First-principles data

Crystal; Symmetry; System; Method; Valence band maximum below the vacuum level [eV]; measured
magnesium molybdenum oxide (MgMo₂O₇); #14; (11-2) slab, terminated by O (out of 3 O) over O (out of MoO₂), half a plane of O, O, MoO (out of MoO₂), MoO, 2 O (out of 3 O) and MgO, from the bulk band edges; DFT-HSE06; 10.04; -
BeGeAsP (010) surface; #9; terminated by BeP over GeAs, from the bulk band edges; DFT-HSE06; 5.55; -
SnS; Cmc21; (010) surface, ending in Sn over S, from the bulk band edges; DFT-HSE06; 4.80; SnS (Pnma): ionisation energy 4.71 eV (single crystal, 300 K, XPS)
Zn2ScSbO6; R3; (11-20) surface, ending in 2 O over O, from the bulk band edges; DFT-r2SCAN; 7.46; -
barium cadmium antimonide (Ba₂Cd₂Sb₃); #12; (111) slab, terminated by Ba over Cd, from the bulk band edges; r2SCAN+rVV10; 3.05; -
barium magnesium phosphide (BaMg₂P₂); #164; (10-11) slab, terminated by Mg over P, from the bulk band edges; DFT-HSE06; 3.92; -
6H-perovskite Ba₃MgRu₂O₉ (10-10) surface; -; terminated by Ba₂O₂ (out of Ba₂Ru₂O₂) over 2 O, 2 Ru (out of Ba₂Ru₂O₂) and 4 O, from the bulk band edges; DFT-r2SCAN; 3.41; -
nickel niobium oxide (Ni₄Nb₂O₉); #60; (100) slab, terminated by Ni₂O₂ over O, from the bulk band edges; r2SCAN+U; 6.01; -
GaAl3As4; P-43m; (110) surface, ending in Al2As2 over GaAlAs2, from the bulk band edges; DFT-HSE06; 5.66; -
MgP₂O₆ (010) surface; #15; terminated by 2 O over Mg, from the bulk band edges; DFT-HSE06; 10.86; -
strontium osmium hydride (Sr₂OsH₆); #225; (110) slab, terminated by 2 H over Sr₂OsH₂, from the bulk band edges; DFT-r2SCAN; 4.35; -
BaF3; Pmmn; (010) surface, ending in F over BaF, from the bulk band edges; DFT-HSE06; 9.28; -
Cu₂FeSiSe₄ (001) surface; #121; terminated by half a plane of Cu over 2 Se, from the bulk band edges; DFT-r2SCAN; 4.93; -
CdGa4As4S; R3m; (11-20) surface, ending in CdGa4As4S over CdGa4As4S, from the bulk band edges; DFT-HSE06; 5.35; -
Hf₂Pd₂InBi intermetallic; #122; (110) slab, terminated by Hf₂Pd₂InBi over Hf₂Pd₂InBi, from the bulk band edges; DFT-HSE06; 4.38; -
LaGeS3; P21/c; (10-2) surface, ending in S over La, from the bulk band edges; DFT-r2SCAN; 5.24; -
cubic SrZrO3; Pm-3m; (110) surface, ending in half a plane of O over SrZrO, from the bulk band edges; DFT-HSE06; 6.83; -
SrBiS2F; P4/nmm; (112) surface, ending in SrS over Bi, from the bulk band edges; r2SCAN+rVV10; 4.78; -
V₄SiSe₄S₄ (100) surface; #216; terminated by 2 Se over 2 S, from the bulk band edges; DFT-HSE06; 5.92; -
TcSbO₂F₈ (10-1) surface; #14; terminated by O (out of OF₂) over O, F (out of OF₂), Tc (out of TcF), 2 F, F, 2 F, F (out of TcF), OF (out of OF₂), Sb, O, Sb, 2 F (out of OF₂) and TcF, from the bulk band edges; DFT-HSE06; 10.31; -
ordered CdTe₀.₇₅S₀.₂₅ (100) surface; #31; terminated by Cd₂TeS over Cd, from the bulk band edges; DFT-HSE06; 5.81; -
nickel gallium oxide (NiGa₂O₄); #91; (110) slab, terminated by half a plane of Ga over NiGaO₄, from the bulk band edges; r2SCAN+U; 6.36; -
tin oxide (SnO₂); #60; (010) slab, terminated by 2 O over 2 Sn, from the bulk band edges; DFT-r2SCAN; 7.65; SnO2 (rutile, P42/mnm): ionisation energy 8.5 eV
Hg(OH)F (001) surface; #19; terminated by Hg over OHF, from the bulk band edges; DFT-HSE06; 7.35; -
Ge₂O₃F₂ (110) surface; #2; terminated by half a plane of F over GeF, from the bulk band edges; DFT-HSE06; 8.79; -
bismuth ruthenium oxide (BiRuO₄); #15; (301) slab, terminated by BiRuO₄ over BiRuO₄, from the bulk band edges; DFT-HSE06; 6.92; -
chalcopyrite ZnGeSb₂ (101) surface; #122; terminated by half a plane of Sb over Zn, Sb and Ge, from the bulk band edges; DFT-HSE06; 4.32; -
bismuth aluminum oxide (Bi₃AlO₆); #36; (010) slab, terminated by 2 O over O, from the bulk band edges; DFT-HSE06; 6.77; -
rhodium vanadium oxide (RhVO₄); #63; (112) slab, terminated by half a plane of O over half a plane of O and O, from the bulk band edges; DFT-HSE06; 8.03; -
copper indium telluride (CuInTe₂); #122; (110) slab, terminated by Te over CuIn, from the bulk band edges; DFT-HSE06; 5.14; -
TlSbTe₂ (10-11) surface; #166; terminated by half a plane of Tl over Te, from the bulk band edges; r2SCAN+rVV10; 4.29; -
lithium niobium oxide (Li₇Nb₈O₂₄); #1; (001) slab, terminated by O over O, O and 2 Nb, from the bulk band edges; DFT-r2SCAN; 7.40; -